Relaxed structures from a DFT study of interstitial Au in GaP (F-43m)

They can include metastable forms and reference structures, such as a clean host or a free molecule. Learned potentials proposed many of the starting structures, and made any amorphous part.

A periodic cell (AuGa27P27, charge +3), relaxed in r2SCAN:
55
Lattice="-8.178 0 8.178 0 8.178 8.178 -8.178 8.178 0" pbc="T T T"
Ga -5.465 5.45 0.051
Ga -2.604 0.061 2.584
Ga -5.45 2.731 2.727
Ga -8.165 5.45 2.721
Ga -2.737 5.444 2.726
Ga -5.469 8.148 2.723
P -4.096 4.075 4.083
P -6.827 6.787 4.097
P -9.542 9.522 4.085
Ga -5.46 0.06 5.431
Ga -2.738 2.733 5.434
Ga -5.458 5.444 5.449
Ga -0.067 5.456 5.438
Ga -10.693 5.579 5.386
Ga -8.189 8.164 5.429
Ga -8.17 2.724 5.455
Ga -2.743 8.151 5.452
Ga -5.526 10.667 5.502
P -6.825 4.077 6.811
P -4.11 6.792 6.816
P -12.276 9.544 6.806
P -9.569 12.243 6.813
P -9.537 6.85 6.882
P -6.91 9.468 6.894
Ga -10.798 2.638 8.193
Ga -5.475 2.716 8.151
Ga -8.183 5.431 8.164
Ga -2.742 5.447 8.152
Ga -10.951 8.217 8.202
Ga -5.447 8.167 8.175
Ga -8.23 10.928 8.207
P -9.549 4.071 9.534
P -6.9 6.853 9.515
P -14.984 9.471 9.499
P -4.1 9.525 9.527
P -12.286 12.236 9.507
P -9.513 14.937 9.496
P -12.271 6.796 9.552
P -9.595 9.558 9.566
P -6.832 12.235 9.555
Ga -5.431 5.56 10.685
Ga -8.203 2.644 10.785
Ga -8.229 8.22 10.92
Ga -10.958 10.923 10.932
P -12.225 15.134 12.19
P -9.568 6.805 12.253
P -12.287 9.478 12.268
P -6.833 9.546 12.252
P -15.158 12.155 12.269
P -9.523 12.237 12.258
Au -13.093 13.067 13.107
P -14.966 14.938 14.949
P -9.514 9.476 14.963
P -12.299 12.133 15.16
Ga -16.322 16.303 16.299

A periodic cell (AuGa27P27, charge +3, atomic moments summing to 1.2 μB), relaxed in r2SCAN with forces of up to 0.13 eV/Å left:
55
Lattice="-8.178 0 8.178 0 8.178 8.178 -8.178 8.178 0" pbc="T T T"
Ga -5.478 5.447 0.075
Ga -2.605 0.055 2.599
Ga -5.446 2.732 2.735
Ga -2.731 5.448 2.735
Ga -8.156 5.463 2.728
Ga -5.46 8.16 2.731
P -4.086 4.072 4.09
P -6.813 6.804 4.103
P -9.525 9.539 4.09
Ga -2.733 2.732 5.45
Ga -10.67 5.609 5.391
Ga -8.179 8.18 5.44
Ga -5.472 0.069 5.47
Ga -8.16 2.74 5.462
Ga -0.064 5.446 5.473
Ga -5.446 5.456 5.452
Ga -2.725 8.164 5.462
Ga -5.534 10.669 5.48
P -6.813 4.093 6.819
P -4.097 6.805 6.818
P -12.261 9.551 6.824
P -9.564 12.243 6.83
P -9.517 6.873 6.894
P -6.886 9.492 6.898
Ga -10.788 2.643 8.206
Ga -5.458 2.737 8.163
Ga -8.17 5.445 8.179
Ga -2.725 5.462 8.159
Ga -10.947 8.219 8.226
Ga -5.437 8.176 8.185
Ga -8.233 10.924 8.229
P -9.534 4.083 9.536
P -6.885 6.871 9.524
P -14.96 9.496 9.503
P -4.087 9.54 9.528
P -12.26 12.263 9.514
P -9.492 14.961 9.498
P -12.264 6.797 9.561
P -9.589 9.564 9.587
P -6.832 12.238 9.57
Ga -5.423 5.569 10.692
Ga -8.196 2.65 10.792
Ga -8.227 8.221 10.94
Ga -10.946 10.941 10.948
P -12.224 15.165 12.223
P -9.555 6.797 12.268
P -12.266 9.489 12.27
P -6.825 9.551 12.262
P -15.143 12.175 12.275
P -9.505 12.264 12.263
Au -13.059 13.063 13.106
P -9.496 9.494 14.969
P -14.959 14.943 14.965
P -12.281 12.163 15.173
Ga -16.306 16.318 16.312

A periodic cell (AuGa27P27, charge +1), relaxed in r2SCAN:
55
Lattice="-8.178 0 8.178 0 8.178 8.178 -8.178 8.178 0" pbc="T T T"
Ga -5.424 5.481 0.06
Ga -0.076 2.611 2.591
Ga -2.74 5.432 2.709
Ga -5.475 8.139 2.7
P -4.093 4.074 4.078
P -6.822 6.802 4.088
P -9.55 9.511 4.072
Ga -5.728 10.573 5.275
Ga -5.456 0.016 5.443
Ga -2.736 2.711 5.431
Ga -5.465 5.431 5.44
Ga -0.067 5.457 5.421
Ga -2.758 8.14 5.444
Ga -8.173 8.177 5.435
Ga -10.695 5.554 5.523
P -6.828 4.083 6.814
P -4.112 6.79 6.808
P -12.271 9.542 6.807
P -9.562 12.257 6.793
P -9.473 6.917 6.886
P -6.881 9.501 6.878
Ga -5.465 2.716 8.157
Ga -8.182 5.438 8.177
Ga -2.738 5.435 8.156
Ga -10.917 8.23 8.212
Ga -5.444 8.16 8.17
Ga -2.677 10.772 8.183
Ga -8.217 10.946 8.196
P -9.566 4.07 9.505
P -6.872 6.867 9.516
P -14.994 9.483 9.483
P -4.093 9.504 9.541
P -12.29 12.267 9.516
P -6.8 12.258 9.536
P -9.522 14.949 9.504
P -12.254 6.84 9.562
P -9.577 9.604 9.578
Ga -5.488 5.51 10.767
Ga -10.855 16.335 10.84
Ga -8.219 8.219 10.911
Ga -5.45 10.893 10.897
Ga -10.958 10.952 10.944
Ga -8.165 13.613 10.894
P -15.199 12.27 12.099
P -9.576 6.821 12.237
P -12.293 9.471 12.234
P -6.819 9.544 12.261
P -9.524 12.275 12.278
P -12.238 15.041 12.253
Au -13.124 12.825 13.226
Ga -8.177 10.895 13.628
P -9.529 9.48 14.955
P -14.971 14.937 14.955
P -12.005 12.42 15.243
Ga -16.341 16.293 16.299

A periodic cell (AuGa27P27, charge -1), relaxed in r2SCAN:
55
Lattice="-8.178 0 8.178 0 8.178 8.178 -8.178 8.178 0" pbc="T T T"
Ga -2.692 2.692 0.012
Ga -5.441 5.442 0.021
Ga -2.688 0.029 2.692
Ga -0.013 2.694 2.696
Ga -8.126 5.463 2.713
Ga -2.724 5.451 2.726
Ga -5.45 8.145 2.728
P -4.093 4.091 4.095
P -6.823 6.83 4.105
P -9.531 9.534 4.08
Ga -5.428 0.028 5.43
Ga -8.158 2.734 5.445
Ga -0.023 5.437 5.44
Ga -10.899 10.9 5.449
Ga -10.737 5.531 5.487
Ga -5.459 5.462 5.46
Ga -2.731 8.149 5.451
Ga -8.199 8.179 5.461
Ga -5.56 10.665 5.559
P -6.825 4.098 6.828
P -4.104 6.831 6.828
P -12.27 9.547 6.815
P -9.54 12.269 6.808
P -9.53 6.887 6.898
P -6.939 9.484 6.946
Ga -2.709 5.462 8.129
Ga -5.445 2.729 8.157
Ga -8.185 5.449 8.19
Ga -10.912 8.25 8.246
Ga -5.457 8.172 8.207
Ga -8.26 10.914 8.261
P -12.264 12.304 9.425
P -9.534 4.079 9.537
P -12.265 6.814 9.545
P -6.886 6.872 9.546
P -14.976 9.524 9.528
P -4.078 9.533 9.533
P -6.807 12.27 9.543
P -9.514 14.988 9.517
P -9.637 9.636 9.646
Ga -5.467 5.516 10.743
Ga -8.239 8.243 10.918
Ga -5.448 10.901 10.9
Ga -11.095 11.096 11.096
P -12.228 15.13 12.237
P -9.545 6.815 12.27
P -12.302 9.444 12.299
P -6.813 9.549 12.274
P -15.123 12.231 12.258
P -9.432 12.312 12.271
Au -12.652 12.556 12.668
P -9.525 9.525 14.976
P -14.96 14.965 14.959
P -12.251 12.237 15.125
Ga -16.322 16.334 16.322

A periodic cell (AuGa27P27, atomic moments summing to 0.5 μB), relaxed in r2SCAN with forces of up to 0.14 eV/Å left:
55
Lattice="-8.178 0 8.178 0 8.178 8.178 -8.178 8.178 0" pbc="T T T"
Ga -2.675 2.674 0.018
Ga -5.441 5.444 0.025
Ga -2.677 0.017 2.679
Ga -5.448 2.725 2.726
Ga -0.015 2.675 2.68
Ga -2.724 5.45 2.727
Ga -8.148 5.456 2.725
Ga -5.456 8.154 2.729
P -4.089 4.089 4.093
P -6.821 6.821 4.106
P -9.537 9.534 4.082
Ga -5.441 0.021 5.442
Ga -2.723 2.725 5.449
Ga -0.023 5.445 5.445
Ga -8.158 2.723 5.457
Ga -10.717 5.542 5.525
Ga -5.456 5.455 5.457
Ga -8.19 8.184 5.451
Ga -2.726 8.156 5.46
Ga -5.55 10.686 5.552
P -6.823 4.099 6.826
P -4.104 6.822 6.825
P -12.269 9.548 6.813
P -9.548 12.27 6.812
P -9.513 6.9 6.906
P -6.92 9.499 6.923
Ga -5.454 2.723 8.159
Ga -8.186 5.443 8.189
Ga -2.721 5.458 8.15
Ga -10.928 8.243 8.241
Ga -5.447 8.184 8.193
Ga -8.244 10.933 8.245
P -9.536 4.078 9.541
P -6.901 6.898 9.52
P -14.978 9.515 9.521
P -4.081 9.535 9.54
P -12.286 12.296 9.469
P -9.514 14.976 9.519
P -12.265 6.815 9.552
P -9.619 9.625 9.622
P -6.81 12.269 9.551
Ga -5.519 5.539 10.721
Ga -8.239 8.242 10.93
Ga -11.019 11.017 11.02
P -15.12 12.239 12.233
P -12.234 15.114 12.235
P -9.55 6.816 12.271
P -12.296 9.474 12.3
P -6.812 9.548 12.272
P -9.469 12.296 12.29
Au -12.699 12.65 12.707
P -9.514 9.513 14.985
P -14.959 14.957 14.963
P -12.228 12.237 15.124
Ga -16.32 16.319 16.326

A periodic cell (AuGa27P27, charge +2, atomic moments summing to 0.6 μB), relaxed in r2SCAN with forces of up to 0.10 eV/Å left:
55
Lattice="-8.178 0 8.178 0 8.178 8.178 -8.178 8.178 0" pbc="T T T"
Ga -2.622 2.623 0.022
Ga -5.458 5.436 0.054
Ga -2.617 0.038 2.596
Ga -0.03 2.629 2.613
Ga -5.449 2.724 2.725
Ga -8.167 5.447 2.721
Ga -2.737 5.436 2.723
Ga -5.469 8.15 2.728
P -4.095 4.075 4.085
P -6.828 6.794 4.098
P -9.541 9.52 4.078
Ga -5.458 0.054 5.426
Ga -2.736 2.72 5.434
Ga -5.461 5.439 5.448
Ga -0.066 5.445 5.434
Ga -10.701 5.557 5.424
Ga -8.187 8.169 5.434
Ga -8.172 2.721 5.453
Ga -2.746 8.149 5.451
Ga -5.529 10.692 5.5
P -6.828 4.081 6.813
P -4.112 6.796 6.815
P -12.274 9.543 6.806
P -9.567 12.243 6.809
P -9.53 6.861 6.879
P -6.901 9.488 6.884
Ga -2.743 5.44 8.15
Ga -5.471 2.713 8.153
Ga -8.188 5.43 8.166
Ga -10.95 8.208 8.207
Ga -5.452 8.17 8.172
Ga -8.233 10.922 8.212
P -9.545 4.068 9.533
P -6.899 6.862 9.507
P -14.983 9.475 9.495
P -4.095 9.523 9.528
P -12.289 12.25 9.506
P -9.51 14.941 9.489
P -12.273 6.801 9.557
P -9.602 9.566 9.573
P -6.83 12.238 9.556
Ga -5.478 5.529 10.698
Ga -8.233 8.213 10.918
Ga -10.964 10.931 10.937
P -6.835 9.548 12.249
P -15.152 12.186 12.226
P -12.231 15.138 12.181
P -9.571 6.808 12.253
P -12.29 9.491 12.272
P -9.522 12.249 12.261
Au -13.081 13.078 13.11
P -14.956 14.932 14.942
P -9.509 9.476 14.963
P -12.26 12.154 15.161
Ga -16.314 16.293 16.294

A periodic cell (AuGa27P27, charge +2, atomic moments summing to 0.6 μB), relaxed in r2SCAN with forces of up to 0.11 eV/Å left:
55
Lattice="-8.178 0 8.178 0 8.178 8.178 -8.178 8.178 0" pbc="T T T"
Ga -2.696 2.71 0.026
Ga -5.427 5.439 0.027
Ga -8.146 8.161 0.042
Ga -8.155 5.429 2.747
Ga -5.433 8.162 2.74
Ga -5.475 2.752 2.801
Ga -2.759 5.464 2.796
Ga -10.875 8.139 2.762
Ga -8.14 10.881 2.771
P -6.798 6.795 4.098
P -9.582 9.567 4.109
P -4.116 4.102 4.165
Ga -8.202 8.189 5.335
Ga -8.164 2.682 5.481
Ga -5.48 5.472 5.524
Ga -13.605 8.154 5.494
Ga -10.92 10.926 5.508
Ga -8.136 13.626 5.502
P -6.81 9.696 6.722
P -9.601 6.769 6.826
P -4.012 6.796 6.833
P -12.259 9.527 6.845
P -9.529 12.273 6.839
P -6.814 4.028 6.853
Au -7.373 7.608 7.806
Ga -5.091 8.465 8.012
Ga -8.282 5.219 8.221
Ga -10.917 8.174 8.207
Ga -13.615 10.874 8.216
Ga -8.169 10.953 8.21
Ga -10.852 13.629 8.228
P -9.487 9.497 9.549
P -12.207 12.216 9.544
P -12.255 6.795 9.567
P -14.976 9.523 9.582
P -6.786 12.259 9.571
P -9.508 14.983 9.586
P -9.608 4.013 9.661
P -4.038 9.587 9.659
P -6.96 6.531 9.834
Ga -10.843 10.863 10.897
Ga -8.187 8.164 11.007
Ga -13.492 13.533 10.97
P -9.534 6.77 12.331
P -12.2 9.49 12.258
P -6.79 9.505 12.317
P -14.969 12.243 12.306
P -9.497 12.214 12.274
P -12.234 14.968 12.309
Ga -13.48 10.945 13.542
Ga -10.886 13.55 13.596
Ga -10.842 8.174 13.652
P -9.516 9.513 15.046
P -12.228 12.246 15.029
P -14.961 14.978 15.036

A periodic cell (AuGa27P27, charge +1), relaxed in r2SCAN with forces of up to 0.11 eV/Å left:
55
Lattice="-8.178 0 8.178 0 8.178 8.178 -8.178 8.178 0" pbc="T T T"
Ga -2.705 0.036 2.668
Ga -5.415 2.749 2.668
Ga -2.717 5.436 2.729
Ga -8.171 10.893 2.724
Ga -5.499 8.099 2.763
P -4.072 4.067 4.076
P -6.854 6.744 4.12
P -9.543 9.544 4.073
Ga -2.716 8.144 5.431
Ga -8.186 8.208 5.446
Ga -10.901 10.891 5.448
Ga -5.463 10.892 5.435
Ga -5.394 5.428 5.462
Au -8.695 4.842 5.946
P -4.066 6.809 6.809
P -12.261 9.507 6.808
P -6.81 9.54 6.804
P -9.538 12.251 6.8
P -6.637 4.041 6.916
P -9.583 6.926 6.85
Ga -10.855 2.761 8.115
Ga -5.409 8.208 8.141
Ga -8.192 10.883 8.159
Ga -10.901 13.607 8.159
Ga -5.474 13.609 8.158
Ga -8.173 16.323 8.154
Ga -8.105 5.501 8.346
Ga -10.992 8.168 8.251
Ga -13.584 10.772 8.268
P -9.523 4.087 9.549
P -9.548 9.504 9.526
P -4.044 9.583 9.48
P -12.265 12.241 9.53
P -6.826 12.243 9.509
P -9.553 14.99 9.502
P -12.308 6.761 9.566
P -6.741 6.875 9.565
P -15.01 9.472 9.571
Ga -11.004 10.774 10.848
Ga -8.2 13.616 10.829
Ga -8.182 8.169 10.895
Ga -13.624 13.606 10.886
P -9.655 12.232 12.067
P -6.748 9.507 12.19
P -14.986 12.259 12.249
P -12.301 15.057 12.179
P -9.525 6.797 12.251
P -12.307 9.474 12.274
Ga -11.09 13.68 13.544
Ga -5.452 8.17 13.623
Ga -8.123 10.688 13.561
Ga -16.35 13.614 13.616
P -9.53 9.492 14.967
P -12.29 12.264 14.965
P -14.986 14.978 14.968

A periodic cell (AuGa27P27, charge +1), relaxed in r2SCAN with forces of up to 0.11 eV/Å left:
55
Lattice="-8.178 0 8.178 0 8.178 8.178 -8.178 8.178 0" pbc="T T T"
Ga -2.625 2.616 0.038
Ga -5.43 5.445 0.051
Ga -2.635 0.007 2.638
Ga -0.027 2.618 2.634
Ga -5.44 2.723 2.729
Ga -8.159 5.447 2.734
Ga -2.726 5.441 2.728
Ga -5.455 8.161 2.735
P -4.087 4.085 4.092
P -6.816 6.812 4.103
P -9.538 9.523 4.082
Ga -5.444 0.041 5.442
Ga -2.725 2.723 5.444
Ga -0.047 5.451 5.432
Ga -8.176 8.182 5.447
Ga -8.164 2.725 5.461
Ga -5.453 5.448 5.456
Ga -10.703 5.522 5.532
Ga -2.731 8.163 5.46
Ga -5.518 10.708 5.519
P -6.821 4.097 6.825
P -4.1 6.814 6.821
P -12.265 9.554 6.817
P -9.555 12.265 6.81
P -9.507 6.896 6.898
P -6.886 9.52 6.889
Ga -5.457 2.725 8.165
Ga -8.185 5.442 8.185
Ga -2.73 5.451 8.162
Ga -10.931 8.232 8.23
Ga -5.446 8.184 8.178
Ga -8.223 10.946 8.225
P -9.533 4.072 9.543
P -6.899 6.899 9.506
P -14.972 9.488 9.5
P -4.078 9.522 9.544
P -12.287 12.283 9.512
P -9.497 14.957 9.503
P -12.259 6.82 9.565
P -9.593 9.605 9.594
P -6.807 12.262 9.561
Ga -5.534 5.526 10.705
Ga -8.229 8.234 10.931
Ga -10.962 10.964 10.96
P -15.155 12.234 12.177
P -12.224 15.13 12.212
P -9.563 6.823 12.261
P -12.281 9.508 12.286
P -6.816 9.556 12.267
P -9.51 12.277 12.288
Au -13.026 13.003 13.039
P -14.942 14.936 14.949
P -9.493 9.487 14.98
P -12.176 12.221 15.167
Ga -16.299 16.288 16.306

A periodic cell (AuGa27P27, atomic moments summing to 0.5 μB), relaxed in r2SCAN with forces of up to 0.27 eV/Å left:
55
Lattice="-8.178 0 8.178 0 8.178 8.178 -8.178 8.178 0" pbc="T T T"
Ga -2.735 5.421 2.702
Ga -5.468 8.15 2.704
P -4.128 4.081 4.034
P -9.52 9.475 4.008
P -6.83 6.779 4.067
Ga -4.776 0.698 4.724
Ga -2.713 2.698 5.286
Ga -0.046 5.368 5.348
Ga -5.461 5.435 5.434
Ga -2.733 8.147 5.426
Ga -8.182 8.15 5.427
Ga -5.467 10.878 5.422
P -9.571 12.209 6.727
P -6.813 4.071 6.815
P -9.542 6.792 6.809
P -4.095 6.786 6.792
P -6.828 9.514 6.786
Au -13.417 7.924 6.92
P -12.004 9.774 7.046
Ga -2.727 5.402 8.121
Ga -8.214 10.873 8.13
Ga -5.459 2.78 8.239
Ga -8.183 5.431 8.168
Ga -0.074 8.113 8.181
Ga -5.462 8.153 8.15
Ga -2.749 10.874 8.152
Ga -5.519 13.495 8.221
Ga -10.819 8.124 8.257
P -9.551 4.056 9.514
P -12.292 6.76 9.527
P -6.812 6.787 9.528
P -15.005 9.496 9.496
P -4.108 9.512 9.512
P -9.556 14.914 9.511
P -9.498 9.525 9.588
P -6.882 12.192 9.555
P -12.25 12.282 9.567
Ga -2.699 8.112 10.805
Ga -8.169 2.682 10.851
Ga -5.451 5.449 10.895
Ga -8.146 8.141 10.908
Ga -10.903 10.889 10.914
Ga -5.507 10.885 10.855
Ga -8.209 13.588 10.909
P -9.554 6.785 12.226
P -12.278 9.507 12.245
P -6.883 9.574 12.241
P -14.993 12.226 12.21
P -12.206 14.953 12.175
P -9.56 12.247 12.3
Ga -10.934 13.624 13.64
Ga -8.2 10.892 13.658
P -9.563 9.504 14.983
P -12.299 12.236 14.983
P -15.238 14.715 15.141

A periodic cell (AuGa27P27, atomic moments summing to 0.5 μB), relaxed in r2SCAN:
55
Lattice="-8.178 0 8.178 0 8.178 8.178 -8.178 8.178 0" pbc="T T T"
Ga -2.729 0.014 2.732
Ga -5.456 2.745 2.731
P -6.919 6.761 3.99
P -4.086 4.099 4.089
P -9.554 9.568 4.082
Ga -8.174 2.744 5.449
Ga -8.23 8.196 5.447
Au -5.423 8.15 5.398
Ga -5.45 0.015 5.456
Ga -2.729 2.743 5.455
Ga -5.46 5.42 5.457
Ga -10.904 5.462 5.45
P -6.826 4.098 6.827
P -9.551 6.821 6.824
P -12.266 9.558 6.819
P -9.539 12.277 6.812
P -4.003 6.775 6.914
P -6.88 9.624 6.883
Ga -8.175 0.017 8.174
Ga -10.902 2.749 8.187
Ga -5.451 2.745 8.177
Ga -13.63 5.464 8.179
Ga -8.181 5.473 8.186
Ga -10.901 8.199 8.181
Ga -5.451 8.203 8.238
Ga -8.23 10.962 8.23
Ga -10.841 13.586 8.23
P -9.541 4.109 9.547
P -12.26 6.825 9.536
P -15.007 9.572 9.529
P -9.532 9.564 9.534
P -12.267 12.284 9.535
P -6.811 12.275 9.537
P -9.539 15.023 9.54
P -6.821 6.822 9.559
P -4.078 9.57 9.562
Ga -13.63 8.212 10.847
Ga -10.819 10.985 10.823
Ga -8.238 13.573 10.835
Ga -8.181 2.749 10.907
Ga -10.905 5.47 10.908
Ga -5.448 5.461 10.907
Ga -8.181 8.201 10.904
P -12.172 9.661 12.174
P -9.53 6.824 12.261
P -6.812 9.555 12.27
P -14.996 12.285 12.266
P -9.534 12.282 12.269
P -12.267 15.003 12.271
Ga -8.177 5.464 13.633
Ga -10.843 8.215 13.627
Ga -13.622 10.94 13.625
P -9.526 9.575 15.008
P -12.261 12.283 15
P -14.991 15.004 14.995

A periodic cell (AuGa27P27, charge -1), relaxed in r2SCAN with forces of up to 0.19 eV/Å left:
55
Lattice="-8.178 0 8.178 0 8.178 8.178 -8.178 8.178 0" pbc="T T T"
Ga -2.726 0.057 2.674
P -4.135 4.11 4.037
P -9.561 9.58 4.032
P -6.855 6.835 4.051
Ga -2.762 2.748 5.394
Ga -5.487 5.479 5.418
Ga -8.251 8.183 5.403
Ga -2.77 8.18 5.41
Ga -5.576 10.827 5.498
P -9.641 6.827 6.732
P -9.563 12.293 6.737
P -6.857 4.123 6.783
P -4.131 6.847 6.783
P -6.923 9.522 6.804
P -12.313 9.565 6.75
Ga -5.468 2.761 8.12
Ga -8.281 5.479 8.083
Ga -2.71 5.484 8.079
Ga -10.958 8.203 8.114
Ga -5.528 8.208 8.127
Ga -8.251 10.919 8.14
Ga -2.773 10.918 8.147
Ga -5.497 13.643 8.148
P -7.102 7.002 9.324
P -12.219 12.275 9.38
P -9.578 4.106 9.493
P -12.305 6.835 9.495
P -4.136 9.549 9.489
P -15.004 9.577 9.499
P -9.627 9.577 9.487
P -6.863 12.28 9.492
P -9.555 15.025 9.483
Au -5.278 6.024 10.263
Ga -8.188 2.765 10.865
Ga -10.936 5.478 10.858
Ga -13.664 8.189 10.868
Ga -8.28 8.245 10.851
Ga -10.948 10.922 10.863
Ga -5.499 10.916 10.852
Ga -8.197 13.653 10.853
Ga -12.708 12.552 11.946
P -9.576 6.838 12.228
P -12.318 9.529 12.246
P -6.866 9.552 12.212
P -9.533 12.285 12.208
P -12.256 15.119 12.229
P -15.075 12.223 12.31
Ga -8.201 5.476 13.582
Ga -5.486 8.208 13.572
Ga -8.193 10.933 13.583
Ga -10.963 13.636 13.568
P -9.576 9.566 14.944
P -15.018 15.019 14.948
P -12.336 12.263 14.987
Ga -8.192 8.219 16.308

A periodic cell (AuGa27P27, charge -1), relaxed in r2SCAN with forces of up to 0.19 eV/Å left:
55
Lattice="-8.178 0 8.178 0 8.178 8.178 -8.178 8.178 0" pbc="T T T"
Ga -5.496 2.873 2.717
Ga -8.203 5.548 2.694
Au -2.663 1.135 2.761
P -4.051 4.12 4.099
P -6.79 6.851 4.084
P -9.262 9.739 4.341
Ga -5.441 0.083 5.445
Ga -8.167 2.809 5.437
Ga -10.912 5.539 5.404
Ga -5.418 5.485 5.424
Ga -8.081 8.177 5.526
Ga -10.829 10.989 5.501
P -4.036 6.828 6.743
P -6.793 4.145 6.82
P -9.519 6.844 6.812
P -12.231 9.604 6.807
P -9.454 12.313 6.826
P -6.726 9.524 6.883
Ga -10.886 2.859 8.117
Ga -10.825 13.645 8.12
Ga -8.161 0.085 8.169
Ga -5.42 2.774 8.181
Ga -13.618 5.534 8.161
Ga -8.186 5.485 8.196
Ga -5.388 8.088 8.223
Ga -10.872 8.232 8.166
Ga -8.114 10.93 8.174
P -4.263 9.842 9.348
P -12.233 6.865 9.541
P -14.969 9.605 9.549
P -9.518 9.6 9.533
P -12.248 12.329 9.534
P -6.837 12.379 9.525
P -9.488 15.037 9.462
P -9.51 4.114 9.557
P -6.863 6.826 9.576
Ga -3.641 7.236 9.97
Ga -10.875 5.489 10.907
Ga -13.609 8.23 10.901
Ga -8.181 8.233 10.906
Ga -10.896 10.964 10.885
Ga -16.277 10.99 10.953
Ga -13.66 13.639 10.963
P -9.537 12.343 12.244
P -9.516 6.861 12.271
P -12.249 9.599 12.262
P -6.808 9.62 12.252
P -14.954 12.307 12.33
P -12.321 15.034 12.301
Ga -8.135 5.516 13.645
Ga -10.881 8.232 13.605
Ga -13.604 10.924 13.672
P -9.528 9.617 14.973
P -12.255 12.37 14.952
P -14.972 15.097 14.994

A periodic cell (AuGa27P27, charge +1), relaxed in r2SCAN with forces of up to 0.12 eV/Å left:
55
Lattice="-8.178 0 8.178 0 8.178 8.178 -8.178 8.178 0" pbc="T T T"
Ga -2.627 5.328 2.734
Ga -5.433 8.161 2.743
P -9.502 9.49 4.006
P -4.079 4.054 4.055
P -6.807 6.794 4.068
Ga -2.633 2.717 5.327
Ga -0.039 5.341 5.32
Ga -5.44 5.433 5.416
Ga -8.157 8.164 5.416
Ga -2.736 8.154 5.418
Ga -5.458 10.875 5.421
P -12.251 9.669 6.702
P -6.829 4.1 6.771
P -9.515 6.815 6.786
P -4.095 6.798 6.779
P -6.818 9.527 6.79
P -9.537 12.234 6.768
Au -13.071 7.587 7.618
Ga -5.455 2.768 8.123
Ga -8.175 5.442 8.147
Ga -2.733 5.432 8.122
Ga -5.461 8.159 8.143
Ga -0.057 8.171 8.121
Ga -8.172 10.899 8.136
Ga -2.739 10.873 8.143
Ga -10.71 8.233 8.203
Ga -5.511 13.429 8.191
P -9.505 4.025 9.485
P -6.832 6.812 9.508
P -14.949 9.483 9.461
P -4.109 9.528 9.504
P -12.274 12.275 9.499
P -9.566 14.976 9.49
P -9.516 9.61 9.572
P -6.88 12.24 9.569
P -12.17 6.758 9.686
Ga -5.47 5.441 10.849
Ga -2.74 8.163 10.842
Ga -16.308 10.837 10.818
Ga -8.195 8.159 10.865
Ga -10.941 10.945 10.903
Ga -5.449 10.897 10.865
Ga -8.222 13.665 10.9
P -9.541 6.794 12.229
P -6.904 9.609 12.188
P -14.978 12.208 12.193
P -12.292 14.991 12.199
P -12.259 9.537 12.25
P -9.591 12.314 12.264
Ga -5.539 8.23 13.398
Ga -8.231 10.945 13.613
Ga -10.955 13.672 13.631
P -9.568 9.537 14.943
P -15.158 14.962 14.855
P -12.278 12.226 14.963

A periodic cell (AuGa27P27, charge -1), relaxed in r2SCAN with forces of up to 0.19 eV/Å left:
55
Lattice="-8.178 0 8.178 0 8.178 8.178 -8.178 8.178 0" pbc="T T T"
Ga -2.723 5.442 2.728
Ga -5.455 8.145 2.726
Ga -8.153 10.872 2.732
P -4.076 4.107 4.096
P -6.813 6.766 4.086
P -9.504 9.49 4.058
Ga -4.366 0.917 4.38
Ga -8.166 8.148 5.441
Ga -10.911 10.848 5.446
Ga -5.452 5.428 5.46
Ga -2.717 8.144 5.46
Ga -5.451 10.891 5.452
Ga -8.221 13.556 5.471
Au -6.051 0.229 6.017
P -6.824 4.057 6.828
P -9.543 6.796 6.816
P -4.075 6.764 6.819
P -6.806 9.507 6.812
P -9.561 12.173 6.809
P -12.255 9.544 6.944
Ga -8.182 5.434 8.182
Ga -10.908 8.147 8.195
Ga -5.438 8.142 8.166
Ga -13.652 10.885 8.229
Ga -8.169 10.858 8.19
Ga -2.726 10.872 8.154
Ga -10.911 13.545 8.165
Ga -5.456 13.554 8.231
Ga -8.229 16.276 8.233
P -9.537 4.055 9.543
P -12.273 6.776 9.543
P -6.816 6.796 9.547
P -9.539 9.502 9.542
P -4.047 9.482 9.496
P -9.524 14.859 9.533
P -15.015 9.491 9.551
P -12.283 12.234 9.561
P -6.787 12.171 9.582
Ga -10.819 16.232 10.82
Ga -8.196 8.148 10.911
Ga -5.412 10.843 10.919
Ga -10.9 10.873 10.904
Ga -8.155 13.545 10.919
Ga -13.628 13.614 10.908
P -6.941 9.553 12.245
P -12.208 14.907 12.204
P -9.536 6.771 12.279
P -12.266 9.506 12.274
P -9.557 12.237 12.286
P -14.997 12.25 12.271
Ga -10.909 13.619 13.626
Ga -8.224 10.886 13.65
P -9.543 9.493 15.019
P -12.266 12.249 14.998
P -15.175 14.749 15.194

A periodic cell (AuGa27P27, atomic moments summing to 0.6 μB), relaxed in r2SCAN with forces of up to 0.18 eV/Å left:
55
Lattice="-8.178 0 8.178 0 8.178 8.178 -8.178 8.178 0" pbc="T T T"
Ga -5.513 2.867 2.721
Ga -8.202 5.513 2.72
Au -2.598 1.358 2.816
P -4.058 4.128 4.096
P -6.792 6.836 4.076
P -9.193 9.787 4.417
Ga -5.446 0.086 5.436
Ga -8.163 2.788 5.437
Ga -10.894 5.509 5.412
Ga -5.427 5.486 5.436
Ga -8.082 8.129 5.525
Ga -10.853 10.997 5.514
P -6.792 4.13 6.811
P -9.524 6.829 6.813
P -4.045 6.832 6.781
P -12.235 9.59 6.803
P -9.481 12.326 6.826
P -6.756 9.548 6.855
Ga -10.884 2.861 8.093
Ga -10.857 13.621 8.131
Ga -8.177 0.086 8.166
Ga -5.429 2.759 8.171
Ga -13.631 5.538 8.16
Ga -8.166 5.48 8.181
Ga -5.423 8.133 8.174
Ga -10.882 8.218 8.161
Ga -8.145 10.935 8.17
P -4.252 9.807 9.355
P -9.495 14.984 9.449
P -9.508 4.122 9.547
P -12.243 6.858 9.534
P -14.978 9.592 9.544
P -9.524 9.582 9.524
P -12.253 12.307 9.534
P -6.844 12.369 9.515
P -6.817 6.831 9.554
Ga -3.45 7.42 10.163
Ga -10.881 5.492 10.897
Ga -13.616 8.219 10.893
Ga -8.172 8.223 10.89
Ga -10.895 10.941 10.884
Ga -16.268 10.992 10.933
Ga -13.655 13.621 10.931
P -6.811 9.606 12.242
P -9.539 12.312 12.25
P -9.52 6.858 12.258
P -12.257 9.584 12.254
P -14.957 12.321 12.306
P -12.339 14.984 12.298
Ga -8.148 5.519 13.635
Ga -10.886 8.226 13.604
Ga -13.614 10.927 13.641
P -12.277 12.365 14.947
P -9.537 9.607 14.969
P -14.983 15.094 14.986
